Simulation summary

* ordered WSe1.75Te0.25 (P3m1, No. 156), +1% (0001) biaxial strain: PET-OMAD-S+D3(BJ) (machine-learned potential) cell volume per atom 19.6 Å³ per atom
* CdZnSSe (P3m1, No. 156): DFT (PBEsol) cell volume per atom 24.1 Å³ per atom
* Li2Be2CS (P4mm, No. 99): DFT (PBE) cell volume per atom 10.3 Å³ per atom
* ordered NiGe0.5Si0.5 (Pmc21, No. 26), -0.5% (010) biaxial strain: DFT (PBE) cell volume per atom 12.9 Å³ per atom
* D022 VNi3, ε_[001] = +1%, uniaxial: MEAM (force field) cell volume per atom 12.1 Å³ per atom [measured: unstrained VNi3 (I4/mmm): volume 11.14 Å³/atom (diffraction)]
* nickel bromide (R-3m, No. 166): rev-vdW-DF2 cell volume per atom 23.3 Å³ per atom [measured: volume 24.21 Å³/atom (diffraction)]
* Hf-Co-Cu compound Hf2CoCu (P4/mmm, No. 123): SevenNet-0 (machine-learned potential) cell volume per atom 16.2 Å³ per atom
* rock-salt LaS (Fm-3m): DFT-LDA cell volume per atom 24.2 Å³ per atom [measured: volume 25.08 Å³/atom (diffraction)]